## In2Ga4P2Sb3As (space group P1)
DFT (PBEsol) results
enthalpy of formation: -0.18 eV/atom

## ordered In0.5Al0.5P0.5As0.5 (space group R3m), (11-20) slab, 8.2 Å film
DFT (PBE) results
electron affinity χ: 3.95 eV

## Ni2Fe3 (space group R-3m)
DFT-LDA results
N(E) within ~0.2 eV of E_F: 1.278 states/eV per atom
spin polarization near E_F: -71.85 %
largest atomic spin magnetic moment: 2.652 μ_B
experiment: Fe0.6Ni0.4 (alloy, Fm-3m): ordered moment = 2.44 μB (polycrystal, for Fe, 298 K, disordered, neutron scattering)

## ordered Ga0.5Al0.5As0.5Sb0.5 (space group P3m1), (11-20) slab, 8.5 Å film
r2SCAN+D3(BJ) results
VBM depth below vacuum: 5.32 eV

## fergusonite LaNbO4 (space group C2/c), (010) surface, 5.7 Å film
HSE06@PBE results
remark: doubtful
theoretical minimum vertical band gap: 6.773 eV
experiment: bulk LaNbO4 (monoclinic fergusonite, C2/c): band gap = 4.35 eV (powder, UV-vis diffuse reflectance)

## Pb3CdO4 (space group P4mm), sheet, 2 layers
HSE06@PBE results
remark: doubtful
VBM depth below vacuum: 5.12 eV

## HfTiCN (space group I-4m2), neutral C vacancy defect (next to 2 Hf and 4 Ti), 32-atom cell, from the pure elements
DFT (PBEsol) results
defect formation enthalpy ΔH_f: 0.93 eV

## Ba3CaF4Cl4 (space group I4mm), neutral Cl vacancy (13-fold site), 24-atom cell, from the pure elements
WC results
remark: doubtful: it includes the strain energy of another functional's geometry
defect formation enthalpy ΔH_f: 4.47 eV

## MoRuSi (space group F-43m), (110) surface, 4.1 Å film
DFT-LDA results
vacuum work function: 4.48 eV

## ordered ZnSe0.5Te0.5 (space group P3m1), (11-20) slab, 4.2 Å film
DFT (PBE) results
VBM depth below vacuum: 5.79 eV

## BiSbTe3 (space group R3m), sheet, 3 layers
PET-OMat-S+D3(BJ) (machine-learned potential) results
cleavage energy E_cl: 0.40 J m⁻²

## BiSb3Se2Te4 (space group Cm)
PBE+D3(BJ) results
average volume per atom: 30.2 A^3/atom

## CdCaF4 (space group R-3m), (11-20) slab, 5.7 Å film
DFT (PBEsol) results
electron affinity χ: 2.89 eV

## ordered Mg0.5Cd0.5S0.5Se0.5 (space group R3m)
DFT (PBEsol) results
lattice parameter along the a axis: 4.157 Å
cell length c: 20.25 Å
ρ_calc: 4.072 g/cm³
average nearest-neighbor distance: 2.493 Å
smallest interatomic separation: 2.442 Å

## defect chalcopyrite CdAl2Te4 (space group I-4), neutral Al vacancy (site 1 of 2), 35-atom cell
DFT (PBE) results
mean outward NN displacement Δr around the defect: -0.496 Å
maximum host-atom displacement: 0.919 Å

## Si3CSn2 (space group P3m1), substitutional Bi impurity at the Si site (next to 1 Si and 3 Sn), 1 in 12
LAK results
remark: doubtful: it includes the strain energy of another functional's geometry
substitution energy E_sub: 2.23 eV

## PdCo (space group Pmmn), (100) slab, 9.2 Å film
DFT (PBEsol) results
average nearest-neighbor distance: 2.433 Å
extent of the slab's atomic coordinates along the surface normal: 7.956 Å
smallest interatomic separation: 2.351 Å

## ordered AlIn0.5Ga0.5O3 (space group R3), neutral O vacancy defect (3-fold site), 40-atom cell, from the pure elements
DFT (PBEsol) results
remark: doubtful: the cell isn't fully relaxed
defect formation enthalpy ΔH_f: 5.60 eV

## HfGeSi4N8 (space group I-4)
DFT (PBEsol) results
remark: doubtful
directionally averaged hole effective mass (harmonic mean): 2.198 m0

## MnNiP (space group P-62m), Sb substituting for P (next to 3 Mn and 6 Ni), 1 in 9
DFT-LDA results
N(E) within ~0.4 eV of E_F: 0.803 states/eV per atom
spin polarization near E_F: -32.23 %
net μ_spin per cell: 18.72 μ_B
largest atomic spin magnetic moment: 2.134 μ_B

## Ti3Zr2HfN6 (space group C2/m), (100) slab, 14.0 Å film
DFT (PBEsol) results
N(E) within ~0.2 eV of E_F: 0.417 states/eV per atom

## SnPb3O4 (space group P4mm), substitutional Sb impurity at the Sn site, 1 in 4
rev-vdW-DF2 results
lattice parameter along the a axis: 3.971 Å
cell length c: 9.833 Å
⟨d⟩ from the doped site to its 4 NNs: 2.123 Å
relative change in mean atomic volume: -2.376 %

## Ga3PAs2 (space group P6_3mc), (10-10) slab, 3.4 Å film
HSE06@PBE results
electron affinity χ: 3.09 eV

## ordered SnS0.5Se0.5 (space group Amm2)
GLLB-SC results
remark: doubtful: the k-points may have missed a band edge, or a crossing of bands
theoretical minimum vertical band gap: 1.202 eV

## InAlZnSe4 (space group I-4)
DFT-LDA results
elastic stiffness c33: 62.64 GPa
elastic stiffness c44: 30.09 GPa
ω_max(Γ) of the simulation cell: 366.7 cm⁻¹
energy relative to the composition-weighted average of ZnIn2Se4 and ZnAl2Se4 in their I-4 forms: 0.346 meV per atom
ν_VRH: 0.269
longitudinal sound speed in the polycrystalline material: 3.852 km s⁻¹

## NbHf2CN2 (space group P3m1), neutral interstitial C, 24-atom cell
optB88-vdW results
N(E) within ~0.4 eV of E_F: 0.288 states/eV per atom

## 2H-tin(IV) sulfide (space group P-3m1), sheet, 4 layers
DFT-LDA results
directionally averaged hole effective mass (harmonic mean): 1.671 m0

## ordered In0.5Ga0.5P0.5As0.5 (space group R3m), (11-20) slab, 6.2 Å film
DFT (PBEsol) results
electron affinity χ: 4.55 eV

## CsCl-type AuMg, (110) slab, 9.2 Å film
DFT (PBE) results
remark: doubtful: it includes the strain energy of another functional's geometry
γ_surf: 0.79 J m⁻²

## ordered Ga0.5Al0.5Sb (space group P-4m2)
PET-OMat-S (machine-learned potential) results
bulk elastic modulus: 48 GPa

## Pt3PdSi4 (space group Pm)
DFT (r2SCAN) results
N(E) within ~0.4 eV of E_F: 0.249 states/eV per atom

## ordered W0.5Mo0.5Se1.5Te0.5 (space group P3m1), neutral Se vacancy defect (site 1 of 3), 24-atom cell, from the pure elements
rev-vdW-DF2 results
defect formation enthalpy ΔH_f: 3.26 eV